Simulation summary

Within r2SCAN+rVV10, scrutinyite (PbO2) is found to have a cell volume per atom of 14 Å³/atom. In experiments on it, the volume is 13.49 Å³/atom (diffraction). Be3Ba2O5 (P321, No. 150) was studied in r2SCAN+rVV10, where its cell volume per atom equals 14 Å³/atom. HfSi3 (Cmcm, No. 63) was studied in GGA-PBEsol, where its cell volume per atom equals 16 Å³/atom. SnRbCl3 (Pnma, No. 62) was studied in r2SCAN+rVV10, where its cell volume per atom equals 29 Å³/atom. Zn2AuPt (Cmmm, No. 65) was studied in GGA-PBE, where its cell volume per atom equals 15 Å³/atom. LuNaO2 (C2/m, No. 12) was studied in r²SCAN, where its cell volume per atom equals 13 Å³/atom. Within r²SCAN, Mg4NdCa2Ge4 (C2/m, No. 12) is found to have a cell volume per atom of 23 Å³/atom. InIrSc (Pnma, No. 62) was studied in r²SCAN, where its cell volume per atom equals 19 Å³/atom. NbHfS (P4/nmm, No. 129) was studied in r2SCAN+rVV10, where its cell volume per atom equals 18 Å³/atom. Within r²SCAN, Ga2PtIrBa2 (P2_1, No. 4) is found to have a cell volume per atom of 27 Å³/atom. Within r²SCAN, Al3YC3 (R3m, No. 160) is found to have a cell volume per atom of 13 Å³/atom. InHgAsSe (R3m, No. 160) was studied in GGA-PBE, where its cell volume per atom equals 30 Å³/atom. Ni4NdCa2 (R-3m, No. 166) was studied in r²SCAN, where its cell volume per atom equals 22 Å³/atom. Within vdW-DF-cx, NbSe3 (P21/m) is found to have a cell volume per atom of 21 Å³/atom. Within r²SCAN, Rb2B9C2N7 (Amm2, No. 38) is found to have a cell volume per atom of 14 Å³/atom. Within r2SCAN+rVV10, antifluorite K2Se (Fm-3m, No. 225) is found to have a cell volume per atom of 37 Å³/atom. When it is measured, the volume is 37.69 Å³/atom (diffraction). BiSCl (P-3m1) was studied in r2SCAN+rVV10, where its cell volume per atom equals 28 Å³/atom. In experiments on BiSCl (Pnma), the volume is 25.33 Å³/atom (diffraction). Within r²SCAN, NaOH (Pnma, No. 62) is found to have a cell volume per atom of 10 Å³/atom. In the lab, NaOH (P21/m) shows a volume of 10.98 Å³/atom (diffraction). Within r²SCAN, La3Mg3Ni2Ag (P-62m) is found to have a cell volume per atom of 23 Å³/atom. Within r2SCAN+rVV10, ScTlO2 (R-3m, No. 166) is found to have a cell volume per atom of 14 Å³/atom. Within r²SCAN, Al2Pd3La (P6/mmm, No. 191) is found to have a cell volume per atom of 18 Å³/atom. MnY2KO5 (Immm, No. 71) was studied in r2SCAN+U, where its cell volume per atom equals 13 Å³/atom. Within GGA-PBEsol, spinel Al2MgS4 is found to have a cell volume per atom of 19 Å³/atom. Experiment gives Al2MgS4 (Pnma) a volume of 19.10 Å³/atom (diffraction). Within HSE06, SnRbTeCl (Pmn2_1, No. 31) is found to have a cell volume per atom of 36 Å³/atom.